Calculated properties

* orthorhombic ZrTaV4 (Pmma): DFT-r2SCAN mean atomic volume 16 Å3/atom
* rhombohedral Cd5Hg2Se7 (R3m): PET-OMat-S (machine-learned potential) mean atomic volume 30 Å3/atom
* trigonal MnHfSb2 (P-3m1): PET-OMat-S (machine-learned potential) mean atomic volume 22 Å3/atom
* tetragonal CsAuBr3 perovskite (I4/mmm), -1.6% biaxial strain in the (001) plane: DFT-r2SCAN mean atomic volume 34 Å3/atom
* hexagonal TiN (P-6m2): DFT (LDA) mean atomic volume 9 Å3/atom; vs experiment: TiN (Fm-3m): volume 9.49 Å³/atom (diffraction)
* orthorhombic PbPdPt2O6 (Cmmm): MACE-MPA-0 (machine-learned potential) mean atomic volume 13 Å3/atom
* cubic PbO (Pm-3m): optPBE-vdW mean atomic volume 17 Å3/atom; vs experiment: PbO (P4/nmm): volume 19.65 Å³/atom (30 K, diffraction)
* Na4SeO5 (I4): MACE-MPA-0 (machine-learned potential) mean atomic volume 13 Å3/atom
* tetragonal CdHfRh4Zn2 (P4/mmm): PET-MAD-S 1.6 (machine-learned potential) mean atomic volume 15 Å3/atom
* WMoS4 (Pmmn): HSE06+D3 mean atomic volume 18 Å3/atom
* orthorhombic Sc2VPO8 (Amm2): DFT-r2SCAN mean atomic volume 12 Å3/atom
* tetragonal MgK2SnS4 (P-42m): DFT-r2SCAN mean atomic volume 30 Å3/atom